{"compound": "rhombohedral Y3Ge2", "space_group": "R-3m", "method": "r2SCAN+D3(BJ)", "mass per unit volume [g/cc]": 4.589, "mean nearest-neighbour (NN) spacing [Å]": 2.832, "length of lattice vector a [Å]": 4.195, "unit-cell parameter c [Å]": 29.34, "Ge-site bond length averaged over the 6 nearest neighbours [Å]": 2.883}
{"compound": "tetragonal CaIrSn3", "space_group": "I4mm", "method": "LDA", "calculated bandgap [eV]": 0.00}
{"compound": "tetragonal ZnAl2Se4", "space_group": "I-42m", "method": "mBJ", "calculated bandgap [eV]": 3.05, "experimental value": "ZnAl2Se4 (I-4): band gap = 3.52 eV (13 K, optical energy gap)"}
{"compound": "trigonal AlAsSiSe", "space_group": "P3m1", "method": "HSE06+D3", "average volume per atom [Å³ per atom]": 24.3}
{"compound": "trigonal GeTe2", "space_group": "P-3m1", "method": "r²SCAN", "lowest zone-center optical phonon frequency (negative if imaginary) [cm⁻¹]": 105.2}
{"compound": "trigonal InGa5As6", "space_group": "P3m1", "method": "r²SCAN", "harmonic average of the effective mass of holes over crystal directions [m_0]": 0.131}
{"compound": "trigonal NbTiN", "space_group": "P31m", "method": "PBEsol", "average volume per atom [Å³ per atom]": 12.5}
{"compound": "rhombohedral Rb3LuBr6", "space_group": "R-3", "method": "SevenNet-0 (machine-learned potential)", "elastic constant C44 [GPa]": 2.82, "Hill-averaged Poisson ratio": 0.381, "longitudinal acoustic velocity (polycrystalline average) [km s⁻¹]": 2.135, "isotropic aggregate VS [km s⁻¹]": 0.936, "ΘD (elastic) [K]": 91.17}
{"compound": "tetragonal ordered Ba0.75Sr0.25", "space_group": "I4/mmm", "method": "HSE06", "N(E) within ~0.2 eV of EF [states/eV per atom]": 1.132, "average Fermi velocity [10⁵ m/s]": 2.370}
{"compound": "tetragonal Ti3RhCo2", "space_group": "P4/mmm", "method": "r²SCAN", "remark": "doubtful", "lowest zone-center optical phonon frequency (negative if imaginary) [cm⁻¹]": 116.8}
{"compound": "trigonal GaB2Sb3", "space_group": "P3m1", "method": "LDA", "N(E) within ~0.2 eV of EF [states/eV per atom]": 0.127}
{"compound": "V3Cu4", "space_group": "P6/mmm", "method": "PBEsol", "enthalpy of formation [eV/atom]": 0.22}